DFT results

DFT-r2SCAN gives Fe3Ta2Ge (space group No. 194) a highest magnetic moment on any atom of 2.28 μ_B, a saturation magnetization of 0.00 T, an absolute DOS spin polarization at E_F of 0.00 % and an E(lowest non-FM order) − E(FM) of -17 meV per magnetic atom.
DFT-r2SCAN gives Ir5NiCo4 (space group No. 160) (remark: the magnetic order is undecided) a highest magnetic moment on any atom of 2.14 μ_B, a saturation magnetization of 0.00 T, an absolute DOS spin polarization at E_F of 0.00 % and an E(lowest non-FM order) − E(FM) of -6 meV per magnetic atom.
r2SCAN+U predicts that HfNi2O4 (space group No. 76) has a highest magnetic moment on any atom of 1.67 μ_B, a saturation magnetization of 0.00 T and an E(lowest non-FM order) − E(FM) of -11 meV per magnetic atom.
r2SCAN+U gives Sr2LaCoO5 (space group P21/m) a highest magnetic moment on any atom of 2.91 μ_B, a saturation magnetization of 0.00 T and an E(lowest non-FM order) − E(FM) of -147 meV per magnetic atom.
DFT-r2SCAN gives TcSnO4 (space group No. 109) a highest magnetic moment on any atom of 1.68 μ_B, a saturation magnetization of 0.00 T and an E(lowest non-FM order) − E(FM) of -116 meV per magnetic atom.
r2SCAN+rVV10 predicts that VNb2S4 (space group No. 60) has a highest magnetic moment on any atom of 2.06 μ_B, a saturation magnetization of 0.00 T and an E(lowest non-FM order) − E(FM) of -137 meV per magnetic atom.
r2SCAN+rVV10 predicts that La4O5 (space group P-3m1) has a highest magnetic moment on any atom of 0.41 μ_B, a saturation magnetization of 0.00 T, an absolute DOS spin polarization at E_F of 0.00 % and an E(lowest non-FM order) − E(FM) of -22 meV per magnetic atom.
r2SCAN+U predicts that TaCuSr2O6 (space group No. 87) has a highest magnetic moment on any atom of 1.03 μ_B, a saturation magnetization of 0.00 T and an E(lowest non-FM order) − E(FM) of -85 meV per magnetic atom.
DFT-r2SCAN predicts that MnRe2B2 (space group No. 164) has a highest magnetic moment on any atom of 3.41 μ_B, a saturation magnetization of 0.00 T, an absolute DOS spin polarization at E_F of 0.00 % and an E(lowest non-FM order) − E(FM) of -48 meV per magnetic atom.
DFT-r2SCAN gives GaCr3 (space group No. 123) a highest magnetic moment on any atom of 2.76 μ_B, a saturation magnetization of 0.64 T and an absolute DOS spin polarization at E_F of 67 %.
As measured, Fe2AlB2 (Cmmm) has an ordered moment of 1.19 μB (powder, for Fe, 2 K, saturation magnetization per Fe atom) and a net moment of 0.48 μB/atom (at 2 K, by magnetometry, on a single crystal). DFT-r2SCAN gives Fe2AlB2 (space group Cmmm) a highest magnetic moment on any atom of 1.56 μ_B, a saturation magnetization of 0.77 T, an absolute DOS spin polarization at E_F of 77 % and an E(lowest non-FM order) − E(FM) of 15 meV per magnetic atom.
r2SCAN+U predicts that Cr6NiMgLi6O14 (space group No. 148) (remark: the magnetic order is undecided) has a highest magnetic moment on any atom of 2.40 μ_B, a saturation magnetization of 0.09 T and an E(lowest non-FM order) − E(FM) of -34 meV per magnetic atom.